Task: estimate the PET-OMAD-S (machine-learned potential) result for orthorhombic BeCd₄Se₂Te₃ (Imm2, #44).
Answer: formation energy per atom -0.4 eV atom⁻¹

Task: estimate the r2SCAN result for cubic AlCl₃ (Pm3̄m, #221).
Answer: computed smallest valence-to-conduction band gap at the same k-point 2.272 eV

Q: What does SevenNet-l3i5 (machine-learned potential) give for monoclinic ordered Ge₀.₅Si₂.₅N₄ (Pm, #6)?
A: The cell volume per atom is 11 Å³/atom.

Q: What does MACE-MPA-0 (machine-learned potential) give for rhombohedral GaFe₃Mn₃Si (R3m, #160) (remark: without LO-TO splitting)?
A: The highest phonon wavenumber at q = 0 (without LO–TO splitting) is 343 cm⁻¹.

Task: estimate the AM05 result for cubic CoSrO₃ (alternating spin-up and spin-down (111) planes).
Answer: total magnetic moment per atom 0.0 Bohr magnetons per atom
When CoSrO3 (cubic perovskite, Pm-3m) is measured, the saturation moment per atom is 0.5 μB.

Q: What does PBE+U give for orthorhombic MnMgNa₂F₇ (Imma, #74)?
A: The cell volume per atom is 13 Å³/atom.

Task: estimate the SevenNet-0 (machine-learned potential) result for tetragonal TiBaO₃ (P4mm, #99).
Answer: cell volume per atom 14 Å³/atom
As measured, it has a volume of 12.85 Å³/atom (diffraction).

Task: estimate the PBEsol result for hexagonal diamond Si (P63/mmc).
Answer: Hill-averaged shear modulus GH 60.13 GPa, Hill Young's modulus EH 148.6 GPa, c11 184.9 GPa, c12 54.22 GPa and c13 38.90 GPa
When Si (phase not stated) is measured, the shear modulus is 66.5 GPa (isotropic average) and the Young's modulus is 160 GPa (polycrystal, microscale structure).

Q: What does HSE06 give for rhombohedral AlFeBi₂O₆ (R3̄, #148) (ε_biax = +1% in the (0001) plane)?
A: The total magnetic moment per atom is 0.5 Bohr magnetons per atom.

Q: What does PBEsol give for AuAgZn6 (R-3m) (at 2.5 GPa)?
A: The mean density of states in a window of roughly ±0.2 eV centred on EF is 0.170 states/eV per atom.

Task: estimate the PBE result for trigonal Cr₂NaK₃O₈ (uniaxially strained by -3% along [0001]).
Answer: ⟨ε⊥⟩ 0.602 %

Q: What does HSEsol give for tetragonal Cr₂YRbO₆ (P4/mmm, #123) (uniaxially strained by -2.4% along [100])?
A: The computed band gap is 0.0 eV.